According to HSE06, Sc2Ge2Te7 (C2/m) has a calculated band gap of 0.0 eV. At the vdW-DF-cx level, the Ti-Nb-Al compound Ti2NbAl5 (Pmmm) shows a calculated band gap of 0.0 eV. At the HSE06 level, the Ba-Rh-Zn compound Ba2Rh2Zn (R-3m) (-0.8% equibiaxial strain in (0001)) shows a calculated band gap of 0.0 eV. According to HSE06, the Cu-Ir compound CuIr2 (P-3m1) has a calculated band gap of 0.0 eV. At the GW (G0W0@r2SCAN) level, Rb2AlH5 (rubidium aluminum hydride) (P4/mmm) (using the Cs2AlH5 cell parameters) shows a calculated band gap of 4.5 eV. At the HISS+SOC level, dolomite-type BaB2SnO6 (-1.5% equibiaxial strain in (0001)) shows a calculated band gap of 6.8 eV. At the LAK level, PtMn (Pm-3m) (remark: not the ground state) shows a calculated band gap of 0.0 eV. In experiments on PtMn (P4/mmm), the band gap is 0 eV (metallic, no gap). According to CAM-B3LYP, SnSi3Ge6 (Cm) (+3.38% shear strain between [010] and [100]) has a calculated band gap of 3.1 eV. According to HSE06, PtPdAgAl (P4mm) has a calculated band gap of 0.0 eV. At the BEEF-vdW level, InAl3N2Sb2 (Cm) shows a calculated band gap of 0.0 eV. At the HISS level, CaTe (calcium telluride) (P63/mmc) shows a calculated band gap of 2.8 eV. In experiments on CaTe (Fm-3m), the optical gap is 4.1 eV. According to vdW-DF3-opt1, Si-III (uniaxial strain ∥ [111]: +1.2%) has a calculated band gap of 0.0 eV. In experiments on unstrained Si (BC8, Ia-3), the band gap is 0.03 eV (direct). At the rVV10 level, BiSCl (P3m1) (using the BiSBr cell parameters) shows a calculated band gap of 1.5 eV. As measured, unstrained BiSCl (Pnma) has a band gap of 1.89 eV (experimental value quoted from Springer Materials). According to PBEsol+D3(BJ), Ga4N3P (Cm) has a calculated band gap of 0.0 eV. At the HSE06 level, the Ta-Al compound Ta3Al5 (Pmmm) shows a calculated band gap of 0.0 eV. At the mBJ level, AlB2N3 (Cmc21) (+3% biaxial strain in the (001) plane, other dimensions held) shows a calculated band gap of 5.5 eV. At the LDA level, InGaTe (P3m1) (-1% uniaxial strain along [0001]) shows a calculated band gap of 0.0 eV. According to r2SCAN, CaCuAl4Ge2 (calcium copper aluminum germanide) (R-3m) has a calculated band gap of 0.0 eV. According to PBEsol, RbRhTe2 (rubidium rhodium telluride) (R3m) has a calculated band gap of 0.5 eV. At the HSE06 level, CaScPt2Ga2 (P-3m1) (on the lattice of SrScPt2Ga2) shows a calculated band gap of 0.0 eV. At the PBEsol level, In2B2As3Sb (Cm) shows a calculated band gap of 0.0 eV. According to PBEsol+D3(BJ), Li5NBr2 (Immm) (under 8 GPa pressure) has a calculated band gap of 2.7 eV. At the M05 level, Sr2BN2Cl (R-3m) (using the Sr2BN2Br cell parameters) shows a calculated band gap of 4.7 eV. At the r2SCAN+D3(BJ) level, TaVGe (tantalum vanadium germanide) (P4/nmm) shows a calculated band gap of 0.0 eV.